crystal; symmetry; theory; result; lab value
rhombohedral LiErS2; R-3m; DFT (r2SCAN); heat of formation -2.1 eV atom⁻¹; -
triclinic CuNbO3F; P-1; r²SCAN+U with the gap of HSE06, with independent particles; "extinction coefficient k of the film at 193 nm 0.80; index of refraction of the film at 193 nm 2.55"; -
orthorhombic Gd2ICl5(001) slab; Amm2; DFT (r2SCAN); surface energy σ 0.0 J/m^2; -
rhombohedral MgCdO2; R-3m; HSE06 with independent particles; "Abbe number from the HSE06 band structure 24.1; ε∞ (HSE06-IPA) 3.77; linear absorption coefficient at a wavelength of 193 nm from HSE06 hybrid-functional bands 37.04 per μm"; -
cubic ScRh3B; Pm-3m; DFT (r2SCAN); "density 8.84 g/cc; energy relative to the most stable decomposition products -30 meV per atom; cohesive energy Ec 6.11 eV atom⁻¹; electronic density of states at the Fermi level N(EF) 0.68 per eV per atom"; -
Ag2HgSnTeSe3; Cm; r²SCAN+rVV10; blueshift of the highest-frequency Raman-active mode under 1% linear compression 10.1 cm-1; -
rhombohedral NaNbO3; R3c; r²SCANh; "calculated direct gap Eg^dir 4.19 eV; calculated electronic band gap Eg with SOC included 4.16 eV; density 4.58 g/cc; energy relative to the most stable decomposition products -51 meV per atom"; "NaNbO3 (Pbcm): smallest direct gap 4.45 eV (295 K, spectroscopic ellipsometry), band gap 3.28 eV (approximate); NaNbO3 (orthorhombic, Pbcm): density 4.55 g/cm³"
PdAu3; I4/mmm; DFT (r2SCAN); "G-modulus 29 GPa; Young's modulus (Y) 81 GPa"; -